{"formula": "HfN4NbZr2", "sg": "P-6m2", "xc": "DFT-PBE", "volume [Å³ per atom]": 11.7}
{"formula": "ordered In0.5Al0.5P0.5As0.5", "sg": "P3m1", "case": "+1.5% biaxial strain in the (0001) plane", "xc": "AM05", "volume [Å³ per atom]": 24.8}
{"formula": "AlAs2NSb2", "sg": "I-4m2", "xc": "DFT-PBEsol", "volume [Å³ per atom]": 23.4}
{"formula": "D022 InPd3", "xc": "DFT-PBE", "volume [Å³ per atom]": 16.5}
{"formula": "AlSb", "sg": "F-43m", "observed": "volume 28.86 Å³/atom (diffraction)", "xc": "DFT-PBEsol", "volume [Å³ per atom]": 29.3}
{"formula": "zinc blende cadmium selenide", "sg": "F-43m", "observed": "CdSe (P63mc): volume 28.05 Å³/atom (diffraction)", "xc": "PBE+D3(BJ)+SOC", "volume [Å³ per atom]": 28.7}
{"formula": "α-gallium", "case": "at 20 GPa", "observed": "Ga (Cmce) at ambient pressure: volume 19.47 Å³/atom (diffraction)", "xc": "DFT-PBE", "volume [Å³ per atom]": 16.4}
{"formula": "tetragonal magnesium fluoride", "case": "at 6 GPa", "observed": "MgF2 (P42/mnm) at ambient pressure: volume 10.73 Å³/atom (diffraction)", "xc": "DFT-PBEsol", "volume [Å³ per atom]": 10.4}
{"formula": "Al3Cu2", "sg": "P-3m1", "xc": "EAM (force field)", "volume [Å³ per atom]": 16.0}
{"formula": "CsCl-type OsTi", "observed": "volume 14.61 Å³/atom (diffraction)", "xc": "MACE-MPA-0 (machine-learned potential)", "volume [Å³ per atom]": 14.8}
{"formula": "tetragonal diplatinum silicide", "case": "+2.25% uniaxial strain along [100]", "observed": "unstrained Pt2Si (I4/mmm): volume 15.49 Å³/atom (diffraction)", "xc": "DFT-PBE", "volume [Å³ per atom]": 15.9}
{"formula": "NiAs-type CuSn", "sg": "P63/mmc", "observed": "volume 19.33 Å³/atom (diffraction)", "xc": "DFT-PBE", "volume [Å³ per atom]": 19.4}